First-principles data

tetragonal ZnMgS2 [I-42d], +3% uniaxial strain parallel to [110] by HISS => mean atomic volume 21 Å^3/atom
cubic PbFrF3 [Pm-3m] by r2SCAN+rVV10 => mean atomic volume 22 Å^3/atom
rhombohedral AuRb2H [R-3m] by DFT-PBEsol => mean atomic volume 33 Å^3/atom
AgC2N3 [Pnma] by DFT-PBEsol => mean atomic volume 15 Å^3/atom; vs observed: volume = 14.53 Å³/atom (diffraction)
tetragonal Bi4Sr4Rb3K [I4mm], biaxially strained by +2.4% in the (001) plane by DFT-HSE06 => mean atomic volume 49 Å^3/atom
Pt3Ni2Au [P4/mmm], at 5 GPa by EAM (force field) => mean atomic volume 13 Å^3/atom
rhombohedral Hf2Si3Ge5 [R3m] by PET-OMat-S (machine-learned potential) => mean atomic volume 24 Å^3/atom
TiW [P4/nmm] by optB88-vdW => mean atomic volume 16 Å^3/atom
tetragonal AlNO4 [I-4] by MACE-MPA-0 (machine-learned potential) => mean atomic volume 11 Å^3/atom
trigonal Pd2LaSrSb2 [P-3m1] by DFT-HSE06 => mean atomic volume 26 Å^3/atom
cubic PdGeTe [F-43m] by HISS+SOC => mean atomic volume 22 Å^3/atom
monoclinic Sr2Ca2Mg2P2BiSb [Cm] by r2SCAN+SOC => mean atomic volume 29 Å^3/atom
cubic RhAgRb2F6 [Fm-3m] by DFT-PBEsol => mean atomic volume 16 Å^3/atom
orthorhombic Li3Pt [Pmmm] by DFT-r2SCAN => mean atomic volume 15 Å^3/atom
trigonal Ga3InTe3S [P3m1] by rVV10 => mean atomic volume 31 Å^3/atom
hexagonal Ag2Li2SeTe [P-6m2] by DFT (LDA) (remark: doubtful: it relaxed to a cell whose proportions differ from the given one's by over 8%) => mean atomic volume 19 Å^3/atom